Computed values

At the PET-OMat-S (machine-learned potential) level, Y2ZnPd3 [R-3m] shows a Hill shear modulus of 34.39 GPa, an isotropic Young's modulus in the Voigt–Reuss–Hill (VRH) scheme of 92.49 GPa, a c11 of 162.2 GPa, a c12 of 58.10 GPa, a c13 of 71.17 GPa and a c33 of 168.8 GPa.

At the PET-OMAD-S+D3(BJ) (machine-learned potential) level, Ga2Te5 [I4/m] shows a formation enthalpy of -0.19 eV atom⁻¹.

According to DFT-PBEsol, La3YO [Pm-3m] has an average volume per atom of 26.4 Å³/atom.

According to MACE-MPA-0 (machine-learned potential), rock-salt BiSe has an average volume per atom of 28.9 Å³/atom. In experiments on BiSe (Fm-3m), the volume is 26.87 Å³/atom (diffraction).

According to SOGGA, CoPd3 [P4/mmm] (-2% biaxial strain in the (001) plane) has an average volume per atom of 13.3 Å³/atom.

At the DFT-r2SCAN level, CaSn2Sb [P4/mmm] (-4.5% biaxial strain in the (001) plane, other dimensions held) shows a DOS near E_F (about ±0.2 eV) of 0.455 states/eV per atom and a mean in-plane stress σ_∥ (positive = tensile) of -6.824 GPa.

According to DFT-PBEsol, HgTe [F-43m] (-1.5% uniaxial strain along [110]) (remark: without LO-TO splitting) has an ω_max(Γ) of 112 cm⁻¹. In the lab, HgTe (zinc blende, F-43m) shows a highest zone-centre phonon of 116 cm⁻¹ (film, 1.5 K, resonant Raman scattering).

According to DFT-r2SCAN, Mg2Cd3Se2S3 [Cm] has an average volume per atom of 25.6 Å³/atom.

According to DFT-r2SCAN, Hf2ZrVN4 [Pmmm] (on the lattice of Hf2ZrTiN4) has a total magnetic moment per atom of 0.27 μB per atom.

According to DFT-r2SCAN, PbSi3C3Sn [Pm] (+2% biaxial strain in the (001) plane) has a DOS near E_F (about ±0.2 eV) of 0.288 states/eV per atom, a strain energy per atom of 8.722 meV per atom and a mean in-plane stress σ_∥ (positive = tensile) of 4.316 GPa.

According to HSEsol+SOC, WCo [Pmma] has an average volume per atom of 12.4 Å³/atom.

At the DFT-PBEsol level, RbLiMgSe2 [I-4m2] shows an average volume per atom of 25.5 Å³/atom.

At the DFT-PBEsol level, ordered In0.75Ga0.25S [Pm] shows a longitudinal wave velocity of the polycrystalline aggregate of 3.540 km/s, an aggregate shear-wave velocity V_S of 2.092 km/s and a θ_D from elastic constants of 245.4 K.

At the DFT-HSE06 level, C40 TiSi2 [P6_222] shows a formation enthalpy of -0.56 eV atom⁻¹. Experiment gives TiSi2 (orthorhombic, Fddd) a formation enthalpy of -42.9 kcal/mol.

At the BLYP level, LaHfTaO6 [P4_2nm] (remark: doubtful: it includes the strain energy of another functional's geometry) shows a formation enthalpy of -3.43 eV atom⁻¹.

According to vdW-DF3-opt2, Si3Ge2Sn [I-4m2] has a minimum optical phonon frequency ω_min at the Γ point (imaginary modes negative) of 50.44 cm⁻¹.